Calculated properties

[LDA] CaMn₂SbBi [P3m1], -0.8% [11-20] uniaxial strain: largest local magnetic moment (spin contribution) = 3.246 Bohr magnetons
[PBEsol] FeC₂N₂S₂ [C2/m]: largest local magnetic moment (spin contribution) = 3.334 Bohr magnetons [experiment: ordered moment 4.95 μB (for Fe, 10 K, neutron powder diffraction)]
[r2SCAN] Cu2FeSnS4 [Fmm2]: largest local magnetic moment (spin contribution) = 3.239 Bohr magnetons
[r2SCAN] Ba₂CoIn₂O₆ [Cm]: largest local magnetic moment (spin contribution) = 2.460 Bohr magnetons
[r2SCAN] MnSi2O5 [C2/c], spins alternating (001) planes: largest local magnetic moment (spin contribution) = 4.100 Bohr magnetons
[PBE] spinel Sc₂MnS₄, +0.8% [001] uniaxial strain: largest local magnetic moment (spin contribution) = 4.069 Bohr magnetons, total energy per atom referenced to zero strain = 0.209 meV atom⁻¹, uniaxial stress (tension positive) = 0.421 GPa [experiment: unstrained Sc2MnS4 (cubic spinel, Fd-3m): ordered moment 5.27 μB (single crystal, for Mn, 1.38 K, single-crystal neutron diffraction refinement)]
[PBEsol] pyrochlore In₂Mn₂O₇, ferromagnetic order: largest local magnetic moment (spin contribution) = 2.760 Bohr magnetons
[PBEsol] CoNiTi₂O₆ [R3], +0.5% [0001] uniaxial strain: largest local magnetic moment (spin contribution) = 2.499 Bohr magnetons, total energy per atom referenced to zero strain = 0.106 meV atom⁻¹, uniaxial stress (tension positive) = 0.992 GPa, average DOS within approximately ±0.2 eV of the Fermi level = 0.696 states/eV per atom, spin polarisation near the Fermi level = -100 %
[r2SCAN] InNiZrF7 [Cmcm]: largest local magnetic moment (spin contribution) = 1.790 Bohr magnetons
[PBE] MgMnSe₂ [Cm], (001) biaxial strain, ε = +1%: largest local magnetic moment (spin contribution) = 4.351 Bohr magnetons, total energy per atom referenced to zero strain = 0.941 meV atom⁻¹, mean biaxial stress (tension positive) = 0.587 GPa
[PBEsol] rutile NiF₂, +0.8% [110] uniaxial strain: largest local magnetic moment (spin contribution) = 1.614 Bohr magnetons, total energy per atom referenced to zero strain = 0.296 meV atom⁻¹, uniaxial stress (tension positive) = 1.450 GPa [experiment: unstrained NiF2 (rutile with small orthorhombic distortion below TN, P42/mnm): ordered moment 1.96 μB (single crystal, for Ni, 10 K, high-energy nonresonant magnetic x-ray diffraction)]
[PBEsol] LaMnAsO [P4/nmm], at 4 GPa: largest local magnetic moment (spin contribution) = 3.108 Bohr magnetons [experiment: LaMnAsO (ZrCuSiAs type, P4/nmm) at ambient pressure: ordered moment 3.34 μB (for Mn, neutron scattering)]
[PBE+U] Ba₅V₃Ni₂O₁₅ [P-3m1]: largest local magnetic moment (spin contribution) = 1.720 Bohr magnetons
[PBEsol] V2GeO4F2 [Pnma], +2% biaxial strain in the (100) plane, other dimensions held: largest local magnetic moment (spin contribution) = 1.466 Bohr magnetons, total energy per atom referenced to zero strain = 5.931 meV atom⁻¹, mean biaxial stress (tension positive) = 4.102 GPa
[PBE] inverse Heusler Mn₂CoAl [F-43m], (001) biaxial strain, ε = +2.4% (remark: doubtful): largest local magnetic moment (spin contribution) = 2.501 Bohr magnetons
[LAK] Ni₃SO₆ [R3]: largest local magnetic moment (spin contribution) = 1.636 Bohr magnetons
[r2SCAN] CaFe₂B₂O₇ [R-3c]: largest local magnetic moment (spin contribution) = 3.990 Bohr magnetons
[PBE+U] K6TiCr2F18 [P321]: largest local magnetic moment (spin contribution) = 2.000 Bohr magnetons
[r2SCAN] CsCoCrF₆ [C2/m]: largest local magnetic moment (spin contribution) = 2.880 Bohr magnetons
[HSE06] Nb₄CrN₅ [C2/m]: largest local magnetic moment (spin contribution) = 2.412 Bohr magnetons
[PBEsol] Li₂MnF₄ [Cmmm], (001) biaxial strain, ε = +1%: largest local magnetic moment (spin contribution) = 4.547 Bohr magnetons, total energy per atom referenced to zero strain = 0.288 meV atom⁻¹, mean biaxial stress (tension positive) = 0.917 GPa
[r2SCAN] Ba₂FeSn₂O₇ [P-42₁m]: largest local magnetic moment (spin contribution) = 3.730 Bohr magnetons
[PBE] NaVOH₃ [P-1], with the lattice vectors of NaNbOH₃ (remark: doubtful): largest local magnetic moment (spin contribution) = 0.768 Bohr magnetons
[revPBE] Gd₃AlC [Pm-3m], +1% biaxial strain in (001), no Poisson relaxation: largest local magnetic moment (spin contribution) = 7.212 Bohr magnetons